Within rev-vdW-DF2, antifluorite Li2Te (-1.5% biaxial (001) strain at constant perpendicular cell length) is found to have an E_strained − E_unstrained of 2.209 meV atom⁻¹ and a ⟨σ∥⟩ (tension positive) of -1.069 GPa.

Experimentally, BaTa2O6 (orthorhombic) has a band gap of 4.1 eV. orthorhombic barium tantalum oxide (BaTa2O6) (Pbam) was studied in HISS, where its calculated band-gap energy equals 5.2 eV.

hexagonal Ca3SeC3 (P-6m2) (under uniaxial strain of -2.25% in the [0001] direction) was studied in SG4, where its E_strained − E_unstrained equals 3.796 meV atom⁻¹ and its uniaxial stress (tension positive) equals -2.820 GPa.

In experiments on Bi2O3 (P21/c), the static permittivity is 18.2 (298 K, at 2 MHz). rhombohedral bismuth oxide (Bi2O3) (R-3c) was studied in GGA-PBEsol, where its static εr equals 47.

Within HSE06, orthorhombic indium gallium nitride (InGa2N3) (Imm2) is found to have a calculated direct gap Eg,dir of 1.895 eV.

Within r²SCAN, triclinic Cu4Zn2Sn2Se7S (P1) (at 4.5 gigapascals) (remark: without LO-TO splitting) is found to have a highest Γ-point phonon frequency of 336 cm⁻¹.

Within GFN1-xTB (tight binding), Al3P2As (P3m1) is found to have a volume of 21 A^3/atom.

Within SevenNet-l3i5 (machine-learned potential), Na2SnZrSe2S2 (P2/m) is found to have an E_f of -1.1 eV atom⁻¹.

In experiments on InN (F-43m), the highest zone-centre phonon is 457 cm⁻¹ (film, Raman scattering). cubic indium nitride (InN) (F-43m) (-1.6% (001) biaxial strain) was studied in GGA-PBEsol (remark: without LO-TO splitting), where its highest Γ-point phonon frequency equals 471 cm⁻¹.

Within vdW-DF-C09, tetragonal intermetallic SrPb2Bi (P4/mmm) (-0.8% (110) biaxial strain) is found to have a density of states within about 0.2 eV of the Fermi energy of 0.565 states/eV per atom, an average band velocity magnitude at EF of 6.246 10⁵ m/s, an E_strained − E_unstrained of 0.923 meV atom⁻¹ and a ⟨σ∥⟩ (tension positive) of -0.639 GPa.

tetragonal copper iron iodide (Cu2FeI4) (I-42m) was studied in LDA, where its magnetic moment per atom equals 0.0 Bohr magnetons per atom.

Within r²SCAN, orthorhombic intermetallic Nb2V3Zn (Amm2) is found to have a volume of 15 A^3/atom.